DFT results

Formula	Space group	Case	Theory	Remark	Result	lab value
Pb2Sn2HgS5	Cm	-	hybrid DFT (HSE06)	-	lattice constant a 7.364 Å; lattice constant b 4.210 Å; lattice constant c 16.79 Å; density 6.464 g/cm³; mean distance to the nearest neighbour 2.642 Å; β of the conventional cell 91.62 °	-
Mn3Al4	I4/mmm	-	DFT (r2SCAN)	doubtful: the cells may be in different spin or electronic states, so their differences needn't come from the stated change	lattice constant a 3.154 Å; lattice constant c 20.34 Å	-
La2PdCu3Sn4	C222	Ge replacing Sn (GeSn) (site 2 of 3), site fraction 1/12	DFT (r2SCAN)	-	lattice constant a 6.405 Å; lattice constant b 6.416 Å; lattice constant c 10.49 Å; mean distance from the doped site to its 4 nearest neighbours 2.512 Å; change in volume per atom -1.198 %	-
BaAuGe	P63/mmc	Rb replacing Ba (RbBa), with 25% rubidium	DFT (r2SCAN)	-	lattice constant a 4.434 Å; lattice constant c 10.13 Å; mean distance from the doped site to its 12 nearest neighbours 3.774 Å; change in volume per atom 1.998 %	-
SrY2Te4	P2/m	-	DFT (r2SCAN)	-	lattice constant a 7.579 Å; lattice constant b 4.465 Å; lattice constant c 8.068 Å	-
MoFe4	I4/m	-	DFT (r2SCAN)	doubtful	lattice constant a 6.494 Å; lattice constant c 2.930 Å; density 8.581 g/cm³; mean distance to the nearest neighbour 2.502 Å; shortest distance between two atoms 2.488 Å	-
W3MoSSe7	Pm	-	r²SCAN+rVV10	-	lattice constant a 5.690 Å; lattice constant b 3.286 Å; lattice constant c 13.07 Å	-
W2Mo2S5Te3	P3m1	Sb replacing Te (SbTe) (site 3 of 3), site fraction 1/9	r²SCAN+D3(BJ)	-	lattice constant a 3.297 Å; lattice constant c 26.07 Å; mean distance from the doped site to its 3 nearest neighbours 2.780 Å; change in volume per atom -0.127 %	-
AmCl3	P63/m	-	DFT (PBEsol)	-	lattice constant a 7.328 Å; lattice constant c 4.117 Å; density 6.060 g/cm³; mean distance to the nearest neighbour 2.827 Å; shortest distance between two atoms 2.827 Å	a = 7.382, c = 4.214 Å (hexagonal), density = 5.87 g/cm³ (hexagonal, 298 K)
BaPdSn3	I4mm	-	DFT (r2SCAN)	-	lattice constant a 4.925 Å; lattice constant c 11.25 Å; density 7.300 g/cm³; mean distance to the nearest neighbour 2.873 Å; shortest distance between two atoms 2.666 Å	a = 4.879 Å (X-ray powder diffraction)
Ta4Nb3C7	R-3m	Ti replacing Ta (TiTa) (site 1 of 2), with 8.33% titanium	DFT (r2SCAN)	-	lattice constant a 3.158 Å; lattice constant c 54.13 Å; mean distance from the doped site to its 6 nearest neighbours 2.205 Å; change in volume per atom -0.386 %	-
Y3NbRu4	P4/mmm	-	DFT (r2SCAN)	-	lattice constant a 3.301 Å; lattice constant c 13.59 Å	-